AM05 predicts that Ni2Ag2In5Bi (P3m1) has a density of states within about 0.2 eV of the Fermi level of 0.475 states/eV per atom.
AM05+SOC gives cubic Re3Si (rhenium silicide) (#225) a density of states within about 0.2 eV of the Fermi level of 0.787 states/eV per atom.
PBEsol+SOC predicts that tetragonal intermetallic TiMnPt2 (#123) (fixed ZrMnPt2 cell) (remark: doubtful) has a density of states within about 0.2 eV of the Fermi level of 0.697 states/eV per atom, a largest spin moment on one atom of 3.211 μB and a largest orbital moment on one atom, in size of 0.041 μB.
optB86b-vdW predicts that Y3Pd2Mg (P4/mmm) (on the lattice of Y3Pd2Al) has a density of states within about 0.2 eV of the Fermi level of 0.747 states/eV per atom.
DFT-HSE06 gives orthorhombic WAs (tungsten arsenide) (#62) ((001) in-plane biaxial strain of +3%, no out-of-plane cell relaxation) a density of states within about 0.2 eV of the Fermi level of 0.301 states/eV per atom, an energy relative to the unstrained cell of 32.73 meV/atom and a mean in-plane stress, positive in tension of 9.870 GPa.
DFT-r2SCAN predicts that bcc Fe (#229) ((110) plane strained biaxially by +1%) has a density of states within about 0.2 eV of the Fermi level of 0.639 states/eV per atom, a mean Fermi velocity of 5.062 10⁵ m/s, a spin polarisation near the Fermi level of -65.28 % and a largest spin moment on one atom of 2.822 μB. Experimentally, unstrained Fe (Im-3m) has an ordered moment of 2.2 μB (for Fe, neutron scattering).
DFT (LDA) predicts that hexagonal FeGe (ε_[11-20] = +2.4%, uniaxial) has a density of states within about 0.2 eV of the Fermi level of 0.929 states/eV per atom, a spin polarisation near the Fermi level of -64.30 % and a largest spin moment on one atom of 1.387 μB. When unstrained FeGe (hexagonal, P6/mmm) is measured, the ordered moment is 1.67 μB (for Fe, 4.2 K).
DFT-r2SCAN gives rhombohedral TaNbV2C3 (tantalum niobium vanadium carbide) (#160) a density of states within about 0.2 eV of the Fermi level of 0.513 states/eV per atom.
HSE12s gives Ti4O5 (I4/m) (+3% uniaxial strain along [001]) a density of states within about 0.2 eV of the Fermi level of 0.175 states/eV per atom, an energy relative to the unstrained cell of 12.11 meV/atom and a uniaxial stress, positive in tension of 12.90 GPa.
DFT-PBEsol predicts that tetragonal intermetallic Co4Pt5Ni (#123) (pressure: 1.5 GPa) has a density of states within about 0.2 eV of the Fermi level of 1.112 states/eV per atom, a spin polarisation near the Fermi level of -54.81 % and a largest spin moment on one atom of 1.855 μB.
LDA+SOC predicts that Mn2CuNiSe4 (P-42m) has a density of states within about 0.2 eV of the Fermi level of 0.616 states/eV per atom, a largest spin moment on one atom of 3.316 μB and a largest orbital moment on one atom, in size of 0.023 μB.
AM05 gives LiNiO2 (C2/c) a density of states within about 0.2 eV of the Fermi level of 0.199 states/eV per atom, a spin polarisation near the Fermi level of 87.91 % and a largest spin moment on one atom of 0.711 μB.
DFT-PBEsol gives tetragonal intermetallic TaTi3 (#139) a density of states within about 0.2 eV of the Fermi level of 1.553 states/eV per atom, a mean Fermi velocity of 3.043 10⁵ m/s, a shear modulus (Hill average) of 24.38 GPa, a Young's modulus (Hill average) of 69.02 GPa, an elastic constant C11 of 137.9 GPa and an elastic constant C12 of 134.0 GPa.
DFT-PBEsol gives tetragonal YUO4 (yttrium uranium oxide) (#123) (remark: doubtful) a density of states within about 0.2 eV of the Fermi level of 0.805 states/eV per atom and a spin polarisation near the Fermi level of 97.10 %.
DFT-PBEsol predicts that orthorhombic intermetallic W4IrPt3 (#42) (+1.6% axial strain along [010] at fixed cross-section) has a density of states within about 0.2 eV of the Fermi level of 0.582 states/eV per atom, an energy relative to the unstrained cell of 7.738 meV/atom and a uniaxial stress, positive in tension of 10.09 GPa.
DFT (LDA) gives LiIrPb2O6 (R3) a density of states within about 0.2 eV of the Fermi level of 0.403 states/eV per atom.